Compound; Space group; Functional; V/N [A^3/atom]; expt.
KScHf2O6; P4/mmm, no. 123; PBEsol; 13.0; -
YAlGe; Cmcm; LDA; 19.2; volume 20.31 Å³/atom (diffraction)